DFT results

| Crystal | Symmetry | Case | Functional | Remark | Calculated band gap [eV] | experimental value |
|---|---|---|---|---|---|---|
| tetragonal lithium gallium aluminum oxide Li$_2$GaAlO$_4$ | No. 82 | - | HSEsol | - | 6.06 | - |
| chalcopyrite magnesium silicon arsenide | - | +1.5% biaxial strain in the (001) plane | B3PW91 | - | 2.15 | unstrained MgSiAs2 (I-42d): optical gap = 1.83 eV (at an unstated temperature) |
| hexagonal vanadium platinum silicide VPtSi | No. 194 | - | HSE06 | - | 0.00 | - |
| rhombohedral lithium silver chloride Li$_3$AgCl$_4$ | No. 160 | +1% biaxial strain in the (0001) plane | GW (G0W0@HSE06) | - | 5.54 | - |
| MoCuNi2 | I4/mmm | - | HISS | - | 0.00 | - |
| tetragonal Ti-Rh-Pt compound Ti$_3$Rh$_2$Pt | No. 123 | on the lattice of Sc3Rh2Pt | SCAN | - | 0.00 | - |
| tetragonal sodium silver fluoride NaAgF$_4$ | No. 140 | - | HSE03 | - | 3.17 | - |
| LaAuSe2 | Pnnm | - | r2SCAN+SOC | - | 1.67 | - |
| tetragonal BiCa$_2$MgN | No. 123 | on the lattice of Ca2MgNSb | PBEsol | - | 0.00 | - |
| orthorhombic cesium gold antimonide Cs$_2$AuSb | No. 63 | - | LAK | - | 1.25 | - |
| CoSbS4 | C2/m | - | HSEsol | - | 0.68 | - |
| tetragonal OSeZr | No. 129 | on the lattice of ZrOS | PBEsol | doubtful: the gap is so narrow that the bands may be crossed or inverted | 0.06 | - |
| hexagonal Hf-Au-Zn compound HfAuZn | No. 187 | - | HSE03 | - | 0.00 | - |
| trigonal S$_2$Se$_2$SnTa | No. 156 | - | HSE06+D3(BJ) | - | 0.00 | - |
| SnHg2GeAsP3 | P1, triclinic | - | HSE06 | - | 0.38 | - |
| Rb2BiSbO4 | C2 | +1.5% uniaxial strain along [100] | PBEsol | - | 1.96 | - |
| orthorhombic calcium tin lead sulfide CaSn$_3$PbS$_5$ | No. 44 | - | r²SCAN | - | 0.34 | - |
| YOBr | P4/nmm | - | HSE06 | doubtful: it relaxed to a cell whose proportions differ from the given one's by over 8% | 5.96 | - |
| NiCu2 | P-3m1 | +0.75% uniaxial strain along [11-20] | HSE06 | - | 0.00 | - |
| Sr2CaSbBr2Cl | P4/mmm | - | HISS | - | 2.54 | - |
| TiGe2C3 | P63mc | - | PBEsol | - | 1.04 | - |
| dreyerite (bismuth vanadium tetraoxide) | - | +3% uniaxial strain along [001] | MVS | - | 2.56 | - |
| NiBi2 | C2/m | - | HISS | - | 0.00 | - |
| rhombohedral AsBiLu$_2$ | No. 166 | on the lattice of La2AsBi | r²SCAN | - | 0.00 | - |